When rhombohedral LiNbSe3 in No. 167 (at 4 GPa) is calculated with r2SCAN meta-GGA, the volume is 21.4 Å³ per atom.

We ran DFT (PBE) on rhombohedral GaScO3 in No. 161 (-0.8% uniaxial strain along [11-20]) and found that its energy relative to the unstrained cell is 0.489 meV/atom and its uniaxial stress, positive in tension is -1.634 GPa.

We ran r2SCAN meta-GGA on Ga in I-43d and found that its volume is 17.8 Å³ per atom. As measured, Ga (Cmcm) has a volume of 18.63 Å³/atom (220 K, diffraction).

We ran DFT (PBE) on Heusler MnPt2Al in Fm-3m (on the lattice of MnAu2Al) and found that its density of states within about 0.2 eV of the Fermi level is 0.482 states/eV per atom, its mean Fermi velocity is 7.048 10⁵ m/s, its spin polarisation near the Fermi level is -15.36 % and its largest spin moment on one atom is 3.879 μB.

When monoclinic HfNb2TiC4 in No. 12 (+2.4% biaxial strain in the (001) plane, other dimensions held) is calculated with DFT (PBEsol), the mean distance to the nearest neighbour is 2.211 Å, the shortest distance from Hf to its first shell of neighbours is 2.267 Å and the longest distance from Hf to its first shell of neighbours is 2.302 Å.

We ran rVV10 on an atomically thin sheet of Sn2S3Se and found that its energy of formation is -0.34 eV per atom.

When cubic perovskite YAlO3 in No. 221 is calculated with DFT-LDA (remark: without LO-TO splitting), the top optical phonon is 826 cm⁻¹.

We ran PBE+D3(BJ) on tetragonal CuSn7O8 in No. 107 and found that its energy of formation is -1.25 eV per atom.